Calculated properties

compound & space group & system & functional & remark & result & observed \\
\hline
VNb2CN2 & P3m1 & - & PBEsol & - & average volume per atom 10 Å3/atom & - \\
NiTa2O6 & P-1 & +2% biaxial strain in the (001) plane, other dimensions held & PBEsol & - & calculated band-gap energy 0.9 eV & - \\
SrMn2O4 & C2/c & +1.5% uniaxial strain along [100] & PBE & doubtful & conduction-band effective mass 1.48 m_0 & - \\
CdSc$_2$O$_4$ & Fd$\bar{3}$m & at the lattice parameters of CdIn$_2$O$_4$ & PBEsol & - & calculated minimum direct energy gap 2.456 eV & - \\
BO$_2$N & - & two-dimensional crystal, in-plane uniaxial ε = +1%, ⊥ shortest lattice translation, other dimensions kept constant & PBE0@PBE & doubtful & ionisation energy 9.1 eV & - \\
magnesium germanium arsenide (MgGeAs$_2$) & Pna2$_1$ & - & PET-OMat-S (machine-learned potential) & - & B$_0$ 51 GPa & - \\
CaF2 & Fm-3m & +1% biaxial strain in the (111) plane & LDA & - & lowest optical-branch frequency at the BZ center (negative for an imaginary mode) 263.9 cm^-1; relative permittivity ε$_r$ (electronic contribution, averaged over directions) 2.363 & unstrained CaF2 (fluorite, Fm-3m): electronic permittivity 2.05 (300 K, FT-IR reflectivity and transmittance with Lorentz fit) \\
Ga$_4$AlAsPSb$_3$ & Cm & uniaxial strain ε = +1.5% along [001] & PBE & - & a 14.00 Å; unit cell dimension b 4.217 Å; c-axis lattice parameter 10.51 Å; density 4.797 g/cc; average nearest-neighbor distance 2.539 Å; d$_{min}$(As–first shell) 2.524 Å & - \\